Computed values

PET-MAD-S 1.6 (machine-learned potential) predicts that In2Ga4AlSb7 (#160) has a C44 of 21.68 GPa, a Voigt-Reuss-Hill Poisson ratio ν_VRH of 0.271, an empirically estimated Vickers hardness of 3.752 GPa, an isotropic aggregate VP of 3.841 km/s, a transverse sound velocity vt of the polycrystalline aggregate of 2.154 km/s and a ΘD (elastic) of 227.8 K. r²SCAN gives U3O8 (Cmmm) (+0.75% biaxial strain in the (010) plane) a maximum atom-resolved spin moment of 1.049 Bohr magnetons, a strain energy of 1.729 meV per atom and a direction-averaged in-plane stress σip (positive for tension) of 2.837 GPa. HSE06 gives Ta4FeCu3 (#123) an average volume per atom of 14.8 Å^3/atom. PBEsol gives YAgSSe (#4) an E_f of -1.31 eV atom⁻¹. mBJ predicts that AlGeTaO6 (#102) has a calculated smallest direct gap of 3.786 eV. rev-vdW-DF2 gives Ni2Cu3 (#71) (remark: doubtful: it includes the strain energy of another functional's geometry) an E_f of 0.01 eV atom⁻¹. PET-OMAD-S (machine-learned potential) gives Ta7Ag6 (R-3m) an average volume per atom of 17.1 Å^3/atom. PBEsol gives germania (#14) a calculated smallest direct gap of 3.528 eV. Experimentally, GeO2 (rutile, P42/mnm) has a band gap of 4.6 eV. r²SCAN predicts that Co5Ru4Ni (#156) has a near-Fermi-level density of states (DOS, window half-width ≈ 0.2 eV) of 0.933 states/eV per atom, a spin polarization near the Fermi level of -14.22 % and a maximum atom-resolved spin moment of 1.956 Bohr magnetons. r²SCAN gives BaMgCu2P2 (#164) (+3% biaxial strain in the (10-10) plane) a lattice parameter c of 8.062 Å, a D_calc of 4.991 g/cm³, an average distance from each atom to its closest neighbor of 2.571 Å, a minimum distance from Cu to its nearest neighbors of 2.342 Å, a maximum distance from Cu to its first-shell neighbors of 2.391 Å and an ε⊥ (normal to the (10-10) plane) of -1.875 %. LDA gives krypton (#225) a median energy of optical transitions of 12.05 eV. PBEsol+DMFT predicts that HfTiVSe6 (#8) (+3% uniaxial strain along [010], other dimensions held) has a calculated electronic band gap of 0.00 eV. r²SCAN gives PuNi5 (#191) (+1% biaxial strain in the (0001) plane) a magnetic moment of 1.07 μB per atom. r²SCAN gives V4CuNi3 (#42) (-1.5% biaxial strain in the (001) plane) an average volume per atom of 11.6 Å^3/atom. WC predicts that AgInSiSe4 (#82) has an average volume per atom of 24.8 Å^3/atom. r²SCAN predicts that InGa2 (#139) (+1% uniaxial strain along [100]) (remark: doubtful: the k-mesh, or the interpolation on it, may be too coarse) has an avg. transverse strain εT of -0.282 %. r²SCAN gives D022 titanium trialuminide a near-Fermi-level density of states (DOS, window half-width ≈ 0.2 eV) of 0.410 states/eV per atom, an average Fermi velocity of 5.033 10⁵ m/s, a G_VRH of 96.56 GPa, a Hill-averaged Young's modulus of 226.5 GPa, a C11 of 209.1 GPa and a C12 of 92.40 GPa. In the lab, it shows a shear modulus of 93 GPa (tI8, polycrystal, average of single-crystal constants), a Young's modulus of 220 GPa (nanoindentation), a C11 of 217.7 GPa (tetragonal, single crystal) and a C12 of 57.7 GPa (tetragonal, single crystal). BEEF-vdW predicts that Zr3As (#82) has an average volume per atom of 21.0 Å^3/atom. HSE06 predicts that SrO (Pm-3m) (at 15 GPa) has an average volume per atom of 13.4 Å^3/atom. When SrO (Fm-3m) at ambient pressure is measured, the volume is 14.99 Å³/atom (diffraction). rSCAN gives LaBiO3 (#164) (remark: doubtful: it includes the strain energy of another functional's geometry) an E_f of -2.52 eV atom⁻¹. PET-OMAD-S (machine-learned potential) gives CaPtGa6 (#123) a K0 of 72 GPa. HSE06 gives Fe6GaIn (#123) (remark: doubtful: it relaxed to a cell whose proportions differ from the given one's by over 8%) a C13 of 108.8 GPa, a C33 of 145.1 GPa, a C44 of 92.06 GPa, a maximum atom-resolved spin moment of 3.182 Bohr magnetons and a Voigt-Reuss-Hill Poisson ratio ν_VRH of 0.313. PET-MAD-S 1.6 (machine-learned potential) predicts that molybdenum disulphide (#12) (remark: doubtful: it includes the strain energy of another functional's geometry) has an E_f of -0.82 eV atom⁻¹. In experiments on MoS2 (P63/mmc), the formation enthalpy is -65.8 kcal/mol (298 K, crystalline, fluorine bomb calorimetry). PBEsol gives Pt2CuAl4 (#139) a near-Fermi-level density of states (DOS, window half-width ≈ 0.2 eV) of 0.309 states/eV per atom, a G_VRH of 60.69 GPa, a Hill-averaged Young's modulus of 157.4 GPa, a C11 of 239.2 GPa, a C13 of 92.55 GPa and a C33 of 205.5 GPa. HSE06 predicts that LiAgGa2Sn2Se8 (#44) has an E_f of -0.55 eV atom⁻¹. rev-vdW-DF2 gives CaPbZn2O2S2 (#156) (on the lattice of SrPbZn2O2S2) a calculated smallest direct gap of 2.134 eV. PBEsol+DMFT gives Fe7InN2 (#225) (+1.5% biaxial strain in the (001) plane, other dimensions held) a highest long-lived on-site d-electron moment in the paramagnetic (PM) phase of 2.744 Bohr magnetons and a max. d-shell μ_inst of 2.904 Bohr magnetons. DD-r2SCANH predicts that MgZn2O3 (P-3m1) (+1.6% biaxial strain in the (0001) plane) has a calculated electronic band gap of 4.09 eV. Measurements on MgZn2O3 (alloy, P63mc) find a band gap of 3.99 eV (film, optical transmission). r²SCAN predicts that TaRuCoGa (F-43m) (+2% biaxial strain in the (111) plane, other dimensions held) has a direction-averaged in-plane stress σip (positive for tension) of 9.624 GPa. PET-MAD-S 1.6 (machine-learned potential) predicts that CdAt2 (#122) (remark: doubtful: it relaxed to a cell whose proportions differ from the given one's by over 8%; without LO-TO splitting) has a highest optical phonon frequency at Γ of 131 cm^-1. r2SCAN-L gives Na3Mn2BiO6 (#12) (at 5 GPa) a magnetic moment of 0.00 μB per atom. EAM (force field) gives Ta3W3Mo2 (#35) an average volume per atom of 16.5 Å^3/atom.